With LDA, we obtain for Cd1 F4 In2 (I4/mmm) a volume per atom of 15.7 Å^3/atom.
With GFN1-xTB (tight binding), we obtain for Al2 In2 N1 P3 (Amm2) ((001) in-plane biaxial strain of -4.5%) a strain energy E_s of 23.23 meV/atom and an avg. in-plane stress (+ = tension) of -3.966 GPa.
Calculations on Cu2 Ga1 Sr1 (C2/m) with MACE-MPA-0 (machine-learned potential) yield a volume per atom of 21.6 Å^3/atom. Experiment gives Cu2 Ga1 Sr1 (R-3m) a volume of 20.96 Å³/atom (diffraction).
Calculations on Ge3 O8 Si1 (P2/m) with HSE06 yield a computed bandgap of 4.44 eV.
With r2SCAN, we obtain for CdO (Fm-3m) a volume per atom of 13.2 Å^3/atom. As measured, it has a volume of 12.95 Å³/atom (diffraction).
Calculations on Bi2 Hf1 O6 Sr1 (R3) (pressurized to 4 GPa) with r2SCAN yield a softest optical mode frequency at q = 0 (negative if unstable) of 79.34 cm^-1, an average high-frequency dielectric constant of 5.216, an orientationally averaged refractive index in the long-wavelength limit of 2.284 and a birefringence (n_e − n_o) of -0.081.
With PET-OMat-S (machine-learned potential), we obtain for Hg5S2SeTe2 (R3m) a bulk elastic modulus of 39 GPa.
With HISS, we obtain for Cu1 La1 O2 (P6_3/mmc) a second-order elastic constant C33 of 218.4 GPa, a second-order elastic constant C44 of 12.85 GPa and a Poisson's ratio ν_H in the Hill approximation of 0.374.
With HSE06, we obtain for F6 Ni1 Sn1 (R-3) (under uniaxial strain of -1% in the [0001] direction) a net spin moment of 0.25 μ_B/atom.
With MACE-MPA-0 (machine-learned potential), we obtain for HgZnSe2 (I-42d) (at 4.5 GPa) a softest optical mode frequency at q = 0 (negative if unstable) of 21.36 cm^-1.
With LDA, we obtain for Ce2 H4 Te1 (R-3m) a net spin moment of 0.28 μ_B/atom.
With LDA, we obtain for Mg3 O4 Zn1 (Pm-3m) ((001) in-plane biaxial strain of +1%) a strain energy E_s of 2.127 meV/atom and an avg. in-plane stress (+ = tension) of 3.665 GPa.
Calculations on Ag1 Ge1 S2 Se1 (C2/m) with HSE06+D3(BJ) yield a density of electronic states g(E) within roughly 0.2 eV on either side of the Fermi level of 0.407 states/eV per atom.
Calculations on Ge1 Hf2 O8 Si1 (C222) with SevenNet-l3i5+D3(BJ) (machine-learned potential) yield a heat of formation of -2.74 eV atom⁻¹.
With HSE06+D3, we obtain for Be2 Br3 I1 (Cm) (using the Be2Cl3I cell parameters) a computed bandgap of 5.94 eV.
Calculations on ScInZnSe3 (Cmcm) with PBEsol (remark: without LO-TO splitting) yield a highest optical phonon frequency at Γ of 260 cm^-1.